* TiBiO3 (Pm-3m): PBEsol volume 12.1 A^3/atom
* HfGeNb2O8 (Pmm2): rVV10 average DOS within approximately ±0.4 eV of the Fermi level 0.394 states/eV per atom
* CrMn2Ni3P3 (Amm2): PET-OMat-S (machine-learned potential) compression modulus 142 GPa
* MgCd2ZnS4 (P3m1), uniaxial strain ∥ [11-20]: -3.6%: PBEsol mean strain normal to the load axis 1.185 %
* molybdenum mononitride (MoN) (P63/mmc): PBE volume 10.1 A^3/atom; vs measured: MoN (P63mc): volume = 10.01 Å³/atom (diffraction)
* Mg5Se2Te3 (Cm): r2SCAN average of the 4 shortest interatomic distances from the Mg site 2.709 Å
* SiH (P-3m1): r²SCAN+D3(BJ) (remark: without LO-TO splitting) highest Γ-point phonon frequency 2201 1/cm
* Ge3Si3N8 (R3), +0.5% biaxial strain parallel to (0001): PBE conduction-band effective mass 0.33 m_0
* cubic strontium hafnate, at p = 12 GPa: SevenNet-l3i5 (machine-learned potential) volume 13.3 A^3/atom
* SrSbSe2F (P4/nmm): r²SCAN+D3(BJ) volume 23.8 A^3/atom
* Sr3HfSn2O9 (P4/mmm): r2SCAN conduction-band effective mass 0.30 m_0
* AgCu3As4S4 (Pm): PW91 average DOS within approximately ±0.4 eV of the Fermi level 0.099 states/eV per atom
* rutile NbO2 (P42/mnm): PBEsol average DOS within approximately ±0.2 eV of the Fermi level 0.507 states/eV per atom, modulus of rigidity (Hill average) 97.38 GPa, VRH-averaged elastic modulus E 259.1 GPa, elastic tensor component C11 337.9 GPa, elastic tensor component C12 256.1 GPa, elastic tensor component C13 187.9 GPa; vs measured: NbO2 (tetragonal, I41/a): shear modulus = 97.19 GPa (296 K, Hill average from single-crystal constants, ultrasonic pulse)
* GeBiAsTe4 (I-4m2): PET-OMAD-S (machine-learned potential) (remark: without LO-TO splitting) highest Γ-point phonon frequency 130 1/cm
* Ga4AlP3As2 (Cm): PET-OMAD-S (machine-learned potential) (remark: without LO-TO splitting) highest Γ-point phonon frequency 423 1/cm
* Mg2CdZn2Se5 (Imm2): vdW-DF-C09 volume 25.6 A^3/atom